Calculated properties

Q: What does PET-MAD-S 1.6 (machine-learned potential) give for La₄Po₃Te (Pm3̄m)?
A: The ω_max(Γ) of the simulation cell is 126.1 1/cm and the energy relative to the composition-weighted average of LaPo and LaTe in their Fm3̄m forms is 12.37 meV atom⁻¹.

Q: What does DFT (r2SCAN) give for the point defect Va_Cu (q = 0) in intermetallic Ba₂MgCu₂ (P4/mbm) (40-atom host supercell) (remark: doubtful: the cells may differ in a second way, such as a distortion that only some of them made, so their differences needn't come from the stated change)?
A: The density of states within about 0.4 eV of the Fermi energy is 0.723 states/eV per atom.

Task: estimate the DFT (PBEsol) result for the point defect Hg_Cu in copper cobalt tin selenide (Cu₂CoSnSe₄) (I4̄2m) (site fraction 1/8) (remark: doubtful).
Answer: cell spin magnetic moment 0.000 μ_B and max. atomic spin moment ms 1.785 μ_B

Q: What does DFT (r2SCAN) give for Co substituting for Ti in A15 Ti3Ir (Pm-3n) (1 in 24)?
A: The substitution energy E_sub is 0.07 eV.

Q: What does DFT (r2SCAN) give for Cd₂SeTe (P3m1)?
A: The length of lattice vector a is 4.490 angstrom and the length of lattice vector c is 14.66 angstrom.

Task: estimate the DFT (r2SCAN) result for the point defect Ca_Ba in AtBa₂N₂ (P1̄) (site fraction 1/12) (remark: doubtful: it includes the strain energy of another functional's geometry).
Answer: substitution energy E_sub 0.58 eV

Q: What does hybrid DFT (HSE06) give for the (112̄0) facet of titanium aluminum tin carbide (Ti₄AlSnC₂) (P6̄m2) (film thickness 4.6 Å)?
A: The electron work function is 3.59 eV.

Task: estimate the DFT (PBEsol) result for the point defect Va_Sc (q = 0) in yttrium scandium gallium nitride (YScGa₂N₄) (P2/m) (supercell size: 32 atoms, reference: pure elements).
Answer: formation enthalpy 8.44 eV

Q: What does PBE0 give for magnesium bismuth telluride (Mg₇BiTe₈) (P4̄m2) (two widely spaced dopants)?
A: The calculated width of the largest electronic gap close to EF is 1.366 eV, the cell spin magnetic moment is 2 μ_B and the max. atomic spin moment ms is 0.243 μ_B.

Task: estimate the DFT (PBEsol) result for intermetallic WRh₃ (I4/mmm).
Answer: calculated band gap 0.00 eV

Q: What does DFT (r2SCAN) give for the point defect Hᵢ (q = 0) in intermetallic PtNi₃ (Cmmm) (32-atom host supercell)?
A: The maximum change in position of a host atom is 0.042 angstrom.

Q: What does PET-OMAD-S (machine-learned potential) give for the (101) intermetallic ScV₂Ga₄ surface (I4/mmm) (film thickness 16.0 Å)?
A: The surface formation energy is 1.59 J/m2.

Task: estimate the hybrid DFT (HSE06) result for the (101) surface of PtIn2 (I4/mcm) (10.6 Å film) (remark: doubtful).
Answer: density of states within about 0.2 eV of the Fermi energy 0.376 states/eV per atom

Task: estimate the r2SCAN+rVV10 result for an isolated sheet of GeSbTe₃ (R3m) (1 layer thick).
Answer: energy of cleavage 0.36 J/m2

Task: estimate the GAM result for Al₂CO (I4̄2d).
Answer: bulk modulus B0 144 GPa

Q: What does hybrid DFT (HSE06) give for AlIn₅P₄Sb₂ (P1)?
A: The calculated width of the largest electronic gap close to EF is 0.492 eV and the calculated HOMO-LUMO gap is 0.492 eV.

Task: estimate the r2SCAN+SOC result for the point defect S_As (next to 3 Ga and 1 In) in indium gallium arsenide (InGaAs₂) (Pmm2) (site fraction 1/12) (remark: doubtful).
Answer: substitution energy E_sub 0.31 eV

Q: What does hybrid DFT (HSE06) give for the point defect Cd_Zn in intermetallic Zn₃Ga₅ (R3̄m) (site fraction 1/12) (remark: doubtful: it includes the strain energy of another functional's geometry)?
A: The substitution energy E_sub is 0.16 eV.

Task: estimate the rMS-RPBEl result for the point defect S_Te (q = 0) (site 2 of 3) in SSe₂Te₃Zn₆ (Cm) (supercell size: 24 atoms, reference: pure elements) (remark: doubtful: it includes the strain energy of another functional's geometry).
Answer: formation enthalpy -0.48 eV

Q: What does SOGGA give for the (101) intermetallic NbV₄Pt₅ surface (P4/mmm) (film thickness 10.7 Å)?
A: The electron work function is 4.50 eV.

Task: estimate the DFT (PBEsol) result for the (010) intermetallic Co₇Ga₃ surface (C2/m) (film thickness 6.0 Å).
Answer: surface formation energy 2.04 J/m2

Task: estimate the DFT (PBEsol) result for platinum zinc silicide (Pt₇ZnSi₂) (I4/mmm).
Answer: density of states within about 0.4 eV of the Fermi energy 0.415 states/eV per atom

Task: estimate the DFT (PBEsol) result for intermetallic MnFeNiGa (F4̄3m).
Answer: net magnetic moment μ 1.00 μB/atom
Experimentally, it has a saturation moment per atom of 0.8625 μB (5 K, SQUID magnetometry).

Q: What does r2SCAN+SOC give for lanthanum zinc aluminum silicide (La₃ZnAl₃Si₂) (P6̄2m)?
A: The density of states within about 0.2 eV of the Fermi energy is 0.342 states/eV per atom.